Calculated properties

DFT-r2SCAN gives Al2Ge2S7 (Pmn2_1, #31) a modulus of elasticity in shear of 17 GPa and a tensile modulus of 40 GPa.

r²SCAN+rVV10 predicts that BeGaAsTe (Pmn2_1, #31) has a modulus of elasticity in shear of 45 GPa and a tensile modulus of 110 GPa.

r²SCAN+U predicts that CuB2O4 (I-42d) has a modulus of elasticity in shear of 114 GPa and a tensile modulus of 286 GPa.

r²SCAN+rVV10 predicts that Mo4BS8Cl3 (P-6, #174) has a modulus of elasticity in shear of 20 GPa and a tensile modulus of 50 GPa.

DFT-PBEsol gives CaN4 (Pnma, #62) a modulus of elasticity in shear of 27 GPa and a tensile modulus of 70 GPa.

DFT-r2SCAN gives Pd5Au7 (Immm) a modulus of elasticity in shear of 41 GPa and a tensile modulus of 115 GPa.

r²SCAN+rVV10 gives half-Heusler NbIrGe (F-43m) a modulus of elasticity in shear of 85 GPa and a tensile modulus of 225 GPa.

r²SCAN+U predicts that Cu2O (C2/m, #12) has a modulus of elasticity in shear of 7 GPa and a tensile modulus of 20 GPa. Experiment gives Cu2O (cuprite, Pn-3m) a shear modulus of 10.35 GPa and a Young's modulus of 30.12 GPa.

DFT-r2SCAN gives GaAl2As3 (Imm2, #44) a modulus of elasticity in shear of 46 GPa and a tensile modulus of 114 GPa.

r²SCAN+rVV10 gives NiAs-type MnTe a modulus of elasticity in shear of 27 GPa and a tensile modulus of 69 GPa. In experiments on MnTe (F-43m), the Young's modulus is 34 GPa (film, nanoindentation on the).

r²SCAN+rVV10 predicts that Tl2PdAs4Se6S2 (P-1, #2) has a modulus of elasticity in shear of 10.7 GPa and a tensile modulus of 28 GPa.

DFT-r2SCAN gives Li3La2BiTe2O12 (I4_122, #98) a modulus of elasticity in shear of 56 GPa and a tensile modulus of 144 GPa.

r²SCAN+U+rVV10 predicts that WMoF6 (R-3, #148) has a modulus of elasticity in shear of 17 GPa and a tensile modulus of 44 GPa.

DFT-r2SCAN gives Er2CoB6 (P4/mbm, #127) a modulus of elasticity in shear of 163 GPa and a tensile modulus of 380 GPa.

DFT-r2SCAN gives Nb5Co4CuAl2Ge3 (I-4m2) a modulus of elasticity in shear of 97 GPa and a tensile modulus of 247 GPa.

DFT-r2SCAN gives Sr2AlSiBO7 (P2_1, #4) a modulus of elasticity in shear of 68 GPa and a tensile modulus of 171 GPa.

DFT-r2SCAN gives Co4SiP3 (Pm, #6) a modulus of elasticity in shear of 128 GPa and a tensile modulus of 320 GPa.

r²SCAN+U predicts that Bi5V3O15 (P1) has a modulus of elasticity in shear of 34 GPa and a tensile modulus of 85 GPa.

DFT-r2SCAN predicts that Mo4Al3Ge5 (P1) has a modulus of elasticity in shear of 119 GPa and a tensile modulus of 292 GPa.

DFT-r2SCAN gives CuAuSiTe3 (P21) a modulus of elasticity in shear of 23 GPa and a tensile modulus of 62 GPa.

DFT-r2SCAN predicts that Y2O2(O2) (C2/m, #12) has a modulus of elasticity in shear of 48.6 GPa and a tensile modulus of 131 GPa.

r²SCAN+rVV10 predicts that Co2AlGe2 (P2/m) has a modulus of elasticity in shear of 90 GPa and a tensile modulus of 230 GPa.

r²SCAN+U predicts that Li2Ni3O5 (C2/m, #12) has a modulus of elasticity in shear of 96 GPa and a tensile modulus of 240 GPa.

DFT-r2SCAN gives SmTm9Bi2Pt2Sn7Ge2SiO42 (C2/m, #12) a modulus of elasticity in shear of 106 GPa and a tensile modulus of 271 GPa.

DFT-r2SCAN gives Na2AlTaO5 (Cc, #9) a modulus of elasticity in shear of 69 GPa and a tensile modulus of 174 GPa.

r²SCAN+rVV10 gives cubic BAs a modulus of elasticity in shear of 138 GPa and a tensile modulus of 313 GPa. In experiments on it, the shear modulus is 128 GPa (zincblende, single crystal, averaged) and the Young's modulus is 388 GPa (cubic, single crystal).

r²SCAN+rVV10 gives BeSiN2 (P-42c, #112) a modulus of elasticity in shear of 191 GPa and a tensile modulus of 455 GPa.

DFT-r2SCAN gives BeTaBO5 (P2_1/c, #14) a modulus of elasticity in shear of 111 GPa and a tensile modulus of 281 GPa.

DFT-r2SCAN predicts that orthorhombic RuTe2 has a modulus of elasticity in shear of 76 GPa and a tensile modulus of 186 GPa.

DFT-r2SCAN gives Hf2Ta2C2AsP (R3m, #160) a modulus of elasticity in shear of 153 GPa and a tensile modulus of 372 GPa.

DFT-r2SCAN gives Fe2Ni3Pt3 (Im-3m, #229) a modulus of elasticity in shear of 86 GPa and a tensile modulus of 230 GPa.

DFT-r2SCAN gives CoAl5(BO3)6 (P-1, #2) a modulus of elasticity in shear of 154 GPa and a tensile modulus of 377 GPa.